Simulation summary

1. Ru2NiCu5 (P3m1): PET-OMat-S (machine-learned potential) volume per atom 12 A^3/atom
2. SrAuAs (P-6m2), +2.4% biaxial strain in the (0001) plane, other dimensions held: HSE06 hybrid DFT electronic density of states near the Fermi level (within about 0.2 eV) 0.090 states/eV per atom, strain-induced change in total energy 16.46 meV per atom, direction-averaged in-plane stress σ_ip (positive for tension) 4.184 GPa
3. La3HgO (Pm-3m): r2SCAN meta-GGA electronic density of states near the Fermi level (within about 0.2 eV) 0.658 states/eV per atom
4. SrGeS2 (P4/mmm): PET-OMat-S (machine-learned potential) volume per atom 24 A^3/atom
5. Ba2InGaO5 (Cm), +0.5% biaxial strain in the (001) plane: r2SCAN meta-GGA volume per atom 16 A^3/atom
6. ramsdellite TiO2 (Pnma), +2.4% uniaxial strain along [001]: SCAN0 calculated bandgap energy 5.2 eV; vs measured: unstrained TiO2 (phase not stated): band gap = 3.2 eV (pure)
7. Au7Ni3 (C2/m): EAM (force field) volume per atom 15 A^3/atom
8. TiCo2Al (P4/mmm): r2SCAN meta-GGA (remark: doubtful) electronic density of states near the Fermi level (within about 0.4 eV) 0.337 states/eV per atom, DOS spin polarization near E_F 77.45 %, maximum spin magnetic moment on a single atom 0.869 μ_B; vs measured: TiCo2Al (Fm-3m): ordered moment = 0.35 μB (for Co)
9. Hg2PbS3 (P-3m1): DFT (PBEsol) electronic density of states near the Fermi level (within about 0.2 eV) 0.135 states/eV per atom
10. In2Al5P6As (R3m), +1.5% biaxial strain in the (11-20) plane: PET-OMAD-S (machine-learned potential) strain-induced change in total energy 4.446 meV per atom, direction-averaged in-plane stress σ_ip (positive for tension) 2.145 GPa
11. SrLu2HfO6 (R-3), on the lattice of SrLa2HfO6: MACE-MPA-0+D3(BJ) (machine-learned potential) compression modulus 80 GPa
12. Cu2HgSnS4 (I-42m), -3% uniaxial strain along [100]: GAM volume per atom 23 A^3/atom
13. VAu (P21/m): mBEEF calculated bandgap energy 0.0 eV
14. RuCu5Al (R3m): r2SCAN meta-GGA electronic density of states near the Fermi level (within about 0.2 eV) 0.579 states/eV per atom
15. LaAuGa6 (P4/mmm), -1.5% biaxial strain in the (001) plane: PET-OMAD-S (machine-learned potential) volume per atom 19 A^3/atom
16. half-Heusler YNiBi (F-43m), -2% biaxial strain in the (001) plane: DFT (PBEsol) strain-induced change in total energy 12.19 meV per atom, direction-averaged in-plane stress σ_ip (positive for tension) -4.572 GPa
17. LiZr3O6 (Cm): MS-B86bl (remark: doubtful: it includes the strain energy of another functional's geometry) heat of formation -3.0 eV per atom
18. LiGeP (R3m): r2SCAN meta-GGA volume per atom 19 A^3/atom
19. C7H7NO3S (P-1): HSE06+D3(BJ) calculated minimum direct energy gap 3.076 eV
20. Fe2CoPd3Ni2 (R3m): PBEsol+DMFT calculated bandgap energy 0.0 eV
21. Y5Cu4Al (P4/mmm): DFT (PBEsol) compression modulus 76 GPa
22. nickel trialuminide (Pmmm), -0.8% biaxial strain in the (001) plane: r2SCAN meta-GGA a 2.761 angstrom, lattice constant b 3.598 angstrom, cell length c 5.527 angstrom, calculated density 4.224 g/cc, average distance from each atom to its closest neighbor 2.613 angstrom, shortest Ni nearest-neighbour distance 2.606 angstrom; vs measured: unstrained NiAl3 (ε, Pnma): density = 3.95 g/cm³
23. PbZn7O8 (P3m1), +4.5% biaxial strain in the (0001) plane, other dimensions held: HSE06 hybrid DFT calculated bandgap energy 2.0 eV
24. Ni (Fm-3m): r2SCAN meta-GGA compression modulus 220 GPa; vs measured: bulk modulus = 188 GPa (fcc, 0 K)